At the MS2 level, a two-dimensional crystal of Sn4S5Se3 (remark: doubtful) shows an IP of 6.31 eV.
According to GGA-PBE, VW2N3 (R32) (R32 site ordering, fraction of unlike pairs = 58%) (remark: doubtful: it includes the strain energy of another functional's geometry) has an E_form of -0.68 eV/atom.
According to GGA-PBE, CdZn3O2Te2 (P-4m2) has an E_form of -0.68 eV/atom.
According to r²SCAN, calcium diiodide (P63mc) has a computed smallest valence-to-conduction band gap at the same k-point of 4.635 eV.
At the GGA-PBE level, Hg3CdS2Te2 (P4/mmm) (at 3 gigapascals) shows an average DOS within approximately ±0.2 eV of the Fermi level of 0.470 states/eV per atom.
At the LDA level, caesium lead triiodide (Pm-3m) shows an elastic constant C44 of 3.56 GPa, a polycrystalline Poisson's ratio ν (Hill average) of 0.321, a longitudinal acoustic velocity (polycrystalline average) of 2.468 km s⁻¹, a transverse elastic wave velocity in the polycrystal of 1.268 km s⁻¹ and a θD from elastic constants of 117.9 K.
According to PET-OMAD-S+D3(BJ) (machine-learned potential), AlYO3 (P3m1) (at 4 gigapascals) (remark: without LO-TO splitting) has a highest optical phonon frequency at Γ of 717 cm-1.
At the GGA-PBE level, HfTiSi4 (Amm2) ((001) in-plane biaxial strain of +1.5%) shows a mean atomic volume of 15.7 A^3/atom.
At the r²SCAN level, B2 ScPt shows a mean atomic volume of 17.8 A^3/atom. When it is measured, the volume is 17.48 Å³/atom (diffraction).
At the GGA-PBEsol level, PbCdSeTe (P3m1) (remark: doubtful) shows a mean clamped-ion dielectric constant of 9.241 and a long-wavelength index of refraction (isotropic average) of 3.040.
At the GGA-PBEsol level, Zr2Ti2VN5 (R-3m) shows a mean atomic volume of 10.1 A^3/atom.
According to rigid-ion Morse (force field), Mg2Zn3O5 (R3m) ((0001) in-plane biaxial strain of -2.4%) has an energy difference ΔE with respect to the unstrained lattice of 10.47 meV per atom and an average in-plane stress (σxx + σyy)/2 (tensile > 0) of -6.045 GPa.
According to GGA-PBEsol, In4YSc3N8 (P3m1) ((11-20) in-plane biaxial strain of -3%) has a reciprocal of the direction-averaged inverse hole effective mass of 3.096 m_0, an energy difference ΔE with respect to the unstrained lattice of 11.73 meV per atom and an average in-plane stress (σxx + σyy)/2 (tensile > 0) of -3.647 GPa.
At the HSE06@PBE level, Hf2SnSiO8 (I-4m2) ((100) in-plane biaxial strain of -2%) shows a computed smallest valence-to-conduction band gap at the same k-point of 5.396 eV.
At the optB86b-vdW level, Ge3Si (P21/m) (remark: doubtful: it includes the strain energy of another functional's geometry) shows an E_form of 0.04 eV/atom.
According to B3LYP, CdZn2SeTe2 (P3m1) has a computed smallest valence-to-conduction band gap at the same k-point of 1.421 eV.